DD-RSH-CAM predicts that ScAlN2 [Pmmn] (uniaxial strain ε = +1.5% along [100]) has a calculated smallest direct gap of 2.360 eV.

DD-PBE0 gives FrRb2TaO4 [I-42m] (+1% biaxial strain in the (001) plane) a calculated smallest direct gap of 6.580 eV.

DD-RSH-CAM+SOC predicts that LaAgOSe [P4/nmm] has a calculated smallest direct gap of 2.466 eV.

TPSSh predicts that marcasite-type FeSe2 [Pnnm] (at 8 GPa) has a calculated smallest direct gap of 1.955 eV.

vdW-DF3-opt1 predicts that NaBiTi2O6 [Imm2] has a calculated smallest direct gap of 2.438 eV. In experiments on Bi0.5Na0.5TiO3 (rhombohedral perovskite, R3c), the band gap is 3.3 eV.

GW (G0W0@HSE06) predicts that BSi2As [I-42d] (+1.5% biaxial strain in the (001) plane, other dimensions held) has a calculated smallest direct gap of 0.794 eV.

GW (G0W0@r2SCAN) gives MgTe [Fm-3m] (under 1 GPa) a calculated smallest direct gap of 3.511 eV. As measured, MgTe (F-43m) at ambient pressure has a band gap of 3.6 eV.

HSE06 hybrid DFT gives CaGa2SiN4 [I-42m] (under 6 GPa) a calculated smallest direct gap of 3.579 eV.

SCAN0 predicts that cubic InN (-1.6% equibiaxial strain in (001)) has a calculated smallest direct gap of 1.419 eV. In the lab, unstrained InN (zincblende, F-43m) shows a band gap of 0.61 eV (direct).

r2SCAN meta-GGA gives Ba3SSe2 [Immm] a calculated smallest direct gap of 2.595 eV.

HSE06 hybrid DFT predicts that KLi2AsS4 [I-42m] has a calculated smallest direct gap of 3.041 eV.

HSE12 gives NaAlSnTeSe3 [P1] (under 6 GPa) a calculated smallest direct gap of 2.873 eV.

DD-RSH-CAM predicts that KBiSe2 [R3m] (under 3 GPa) has a calculated smallest direct gap of 2.139 eV. When KBiSe2 (alloy, Fm-3m) at ambient pressure is measured, the band gap is 0.84 eV (diffuse reflectance).

DFT-LDA gives LiIBr2 [P63/mmc] a calculated smallest direct gap of 0.520 eV.

r2SCAN meta-GGA gives LiCa4B3N6 [Im-3m] (fixed LiSr4B3N6 cell) a calculated smallest direct gap of 2.900 eV.

HSE06 hybrid DFT gives quartz (SiO2) [P3221] a calculated smallest direct gap of 8.109 eV. Measurements on SiO2 (P42/mnm) find an optical gap of 8.75 eV (single crystal, 290 K, optical absorption threshold).